Simulation summary

ordered In₀.₆Ga₀.₄N (#160); PET-OMat-S (machine-learned potential); elastic constant C44 56.66 GPa; ν_VRH 0.284; calculated Vickers hardness (empirical relation) 10.09 GPa
Ni₄Pd₃Co (#139); SevenNet-l3i5 (machine-learned potential); elastic constant C44 96.15 GPa; ν_VRH 0.350; longitudinal wave velocity of the polycrystalline aggregate 5.287 km s⁻¹; speed of sound (shear waves, polycrystal) 2.540 km s⁻¹; Debye temperature from elastic constants 364.4 K
Sn₂CaS₃ (#139); DFT (PBEsol); elastic constant C44 18.74 GPa; ν_VRH 0.267; longitudinal wave velocity of the polycrystalline aggregate 4.861 km s⁻¹; speed of sound (shear waves, polycrystal) 2.742 km s⁻¹; Debye temperature from elastic constants 317.5 K
Pt₄W (#87); EAM (force field); elastic constant C44 52.92 GPa; ν_VRH 0.420; longitudinal wave velocity of the polycrystalline aggregate 3.648 km s⁻¹; speed of sound (shear waves, polycrystal) 1.353 km s⁻¹; Debye temperature from elastic constants 182.8 K
stannite CuZn2InS4 (I-42m); PET-OMat-S (machine-learned potential); elastic constant C44 42.54 GPa; ν_VRH 0.307; longitudinal wave velocity of the polycrystalline aggregate 4.975 km s⁻¹; speed of sound (shear waves, polycrystal) 2.625 km s⁻¹; Debye temperature from elastic constants 317.0 K; vs experiment: CuZn2InS4 (sphalerite, cation-disordered, F-43m): Debye temperature = 296 K (ceramic, calorimetric, heat capacity)
Zr2VSi2 (P4/mbm); MACE-MPA-0 (machine-learned potential); elastic constant C44 128.5 GPa; ν_VRH 0.267; longitudinal wave velocity of the polycrystalline aggregate 6.608 km s⁻¹; speed of sound (shear waves, polycrystal) 3.724 km s⁻¹; Debye temperature from elastic constants 480.1 K
ordered KHf₀.₇₅Ti₀.₂₅S₂ (#166); PET-MAD-S 1.6 (machine-learned potential); elastic constant C44 36.67 GPa; highest Γ-point phonon frequency of the simulation cell 329.1 cm-1; E_mix (ref. KHfS₂ and KTiS₂, both R3̄m) -11.02 meV per atom; ν_VRH 0.260; longitudinal wave velocity of the polycrystalline aggregate 4.677 km s⁻¹; speed of sound (shear waves, polycrystal) 2.664 km s⁻¹
TiCs₂Br₅I (#107); PET-MAD-S 1.6 (machine-learned potential); elastic constant C44 7.76 GPa; ν_VRH 0.308; longitudinal wave velocity of the polycrystalline aggregate 2.049 km s⁻¹; speed of sound (shear waves, polycrystal) 1.079 km s⁻¹; Debye temperature from elastic constants 108.4 K
Ga₃RhSr (#107); PET-MAD-S 1.6 (machine-learned potential); elastic constant C44 27.52 GPa; ν_VRH 0.345; longitudinal wave velocity of the polycrystalline aggregate 3.826 km s⁻¹; speed of sound (shear waves, polycrystal) 1.859 km s⁻¹; Debye temperature from elastic constants 228.2 K
CdGaSbTe (R3m); DFT (PBEsol); elastic constant C44 18.65 GPa; ν_VRH 0.297; longitudinal wave velocity of the polycrystalline aggregate 3.596 km s⁻¹; speed of sound (shear waves, polycrystal) 1.932 km s⁻¹; Debye temperature from elastic constants 203.9 K
Ga₂S₂Se (#109); PET-OMat-S (machine-learned potential); elastic constant C44 21.01 GPa; ν_VRH 0.195; longitudinal wave velocity of the polycrystalline aggregate 3.761 km s⁻¹; speed of sound (shear waves, polycrystal) 2.316 km s⁻¹; Debye temperature from elastic constants 257.0 K
Rb₂K₄SbBi (#187); PET-OMat-S (machine-learned potential); elastic constant C44 3.94 GPa; ν_VRH 0.278